CdPbAg₂F₆ in P2₁/c, #14 was studied in r²SCAN, where its mean atomic volume equals 15.9 Å^3/atom. Mn₃La₁₁C₁₈ in R3̄, #148 was studied in r²SCAN, where its mean atomic volume equals 16.7 Å^3/atom. When it is measured, the volume is 16.83 Å³/atom (295 K, diffraction). AlTmGe in Cmcm, #63 was studied in r²SCAN, where its mean atomic volume equals 19.5 Å^3/atom. Within r²SCAN, Ti6Pd5Au in Immm is found to have a mean atomic volume of 15.6 Å^3/atom. CaAc2H8 in Immm was studied in r²SCAN, where its mean atomic volume equals 12.9 Å^3/atom. Co₂K₃F₇ in C2, #5 was studied in r²SCAN+U, where its mean atomic volume equals 14.6 Å^3/atom. Co₂Lu₂O₇ in I4₁/a, #88 was studied in r²SCAN+U, where its mean atomic volume equals 10.4 Å^3/atom. Pt₂Ni₄Co₃ in C2/m, #12 was studied in r²SCAN, where its mean atomic volume equals 11.8 Å^3/atom. UCdLi₂Cl₈ in P2/m, #10 was studied in r²SCAN+U, where its mean atomic volume equals 25.0 Å^3/atom. EuAtCl in Pnma was studied in r²SCAN+rVV10, where its mean atomic volume equals 31.2 Å^3/atom. Within r²SCAN, Y₇SiS₅ in Cmcm, #63 is found to have a mean atomic volume of 22.4 Å^3/atom. Within r²SCAN, Ru₅W in Amm2, #38 is found to have a mean atomic volume of 13.9 Å^3/atom. AuCuSrSi₂ in I4̄m2, #119 was studied in r²SCAN, where its mean atomic volume equals 18.6 Å^3/atom. Within r²SCAN, K₄(H₂P₂O₇)₂·H₂O in C2/c, #15 is found to have a mean atomic volume of 13.2 Å^3/atom. Within r²SCAN+rVV10, ZrCrTe₄ in P2/m, #10 is found to have a mean atomic volume of 28.6 Å^3/atom. In₃PtY₄ in P4/mmm, #123 was studied in r²SCAN, where its mean atomic volume equals 25.2 Å^3/atom. SnCa₂SrS₄ in P2/m, #10 was studied in r²SCAN+rVV10, where its mean atomic volume equals 24.5 Å^3/atom. ZnAg₂Cs₃F₉ in P4/mmm, #123 was studied in r²SCAN, where its mean atomic volume equals 16.6 Å^3/atom. Within r²SCAN, Ga₅Cu₇Zr in Imm2, #44 is found to have a mean atomic volume of 13.6 Å^3/atom. LaHfTaO6 in P-31c was studied in r²SCAN, where its mean atomic volume equals 14.3 Å^3/atom. Within r²SCAN+rVV10, sulphur (S) in Fddd, #70 is found to have a mean atomic volume of 32.5 Å^3/atom. When S (P2/c) is measured, the volume is 25.72 Å³/atom (diffraction). Chevrel-phase Mo₆DySe₈ was studied in r²SCAN, where its mean atomic volume equals 20.5 Å^3/atom. Hf4NiCu in P4/mmm was studied in r²SCAN, where its mean atomic volume equals 18.1 Å^3/atom. Fe₄MnNb in F4̄3m, #216 was studied in r²SCAN, where its mean atomic volume equals 13.2 Å^3/atom.